Computed values

Within r2SCAN, a neutral gallium vacancy (V_Ga) (site 2 of 2) in AlGa3As2Sb2 in C2 (32-atom cell) is found to have a calculated width of the largest electronic gap close to E_F of 0.675 eV and a calculated energy gap between occupied and unoccupied states of 0.000 eV. Experiment gives undoped CdP2 (P43212) a band gap of 2.02 eV (single crystal, 293 K). A platinum-for-phosphorus substitution (Pt_P) (site 1 of 2) in orthorhombic cadmium diphosphide (1 in 32) was studied in HSE06, where its calculated width of the largest electronic gap close to E_F equals 1.327 eV and its calculated energy gap between occupied and unoccupied states equals 0.000 eV. the (110) ordered Hf0.2Zr0.8Zn surface in P4/mmm (7.0 Å film) was studied in SOGGA (remark: doubtful: it includes the strain energy of another functional's geometry), where its γ_surf equals 1.98 J m-2. When AgGaS2 (Pna21) is measured, the band gap is 2.7 eV (nanostructure, 295 K, optical absorption). AgGaS2 in Pna21 was studied in rev-vdW-DF2, where its calculated VBM–CBM gap equals 1.12 eV. The neutral hydrogen interstitial (H_i) in ZrAgCsF6 in P312 (27-atom cell) was studied in PBEsol, where its net spin magnetisation per cell equals 1 μB and its largest atomic spin magnetic moment equals 0.169 μB. A nickel-for-iridium substitution (Ni_Ir) in Sn7Ir3 in Im-3m (1 in 12) was studied in HSEsol, where its density of electronic states g(E) within roughly 0.4 eV on either side of the Fermi level equals 0.198 states/eV per atom. A tin-for-magnesium substitution (Sn_Mg) in ilmenite-type magnesium metagermanate (1 in 8) was studied in MACE-MPA-0 (machine-learned potential), where its substitution energy equals 4.87 eV. the (110) SnPd5 surface in Cmme (9.1 Å film) was studied in r2SCAN, where its electron work function equals 4.94 eV. Within r2SCAN, the (110) Ni2PdFe2Mn surface in P4mm (5.5 Å film) is found to have a net magnetization of 2.00 μB/atom. Within HSE06, Ni2PtCoFe2 in P4mm is found to have a density of electronic states g(E) within roughly 0.2 eV on either side of the Fermi level of 0.403 states/eV per atom, a degree of spin polarisation around E_F of -45.68 % and a largest atomic spin magnetic moment of 3.289 μB. Within PBEsol, the (110) surface of Fe2PtPdNi2 in P4/mmm (5.6 Å film) is found to have an electron work function of 4.98 eV. the (010) Zn2MgO3 surface in Cc (9.6 Å film) was studied in HSE06, where its EA equals 3.18 eV. The (101) surface of W2Co in I4/mcm (5.5 Å film) was studied in SevenNet-l3i5 (machine-learned potential), where its γ_surf equals 4.21 J m-2. the (110) Cr5W surface in C2/m (11.0 Å film) was studied in AM05, where its density of electronic states g(E) within roughly 0.2 eV on either side of the Fermi level equals 0.996 states/eV per atom. Within r2SCAN+rVV10, a tin-for-lead substitution (Sn_Pb) (site 1 of 2) in Pb2CaSrTe4 in P2/m (1 in 8) is found to have a substitution energy of 0.58 eV. the (010) AlCoMnB2 surface in Amm2 (10.1 Å film) was studied in SevenNet-l3i5 (machine-learned potential), where its γ_surf equals 2.63 J m-2.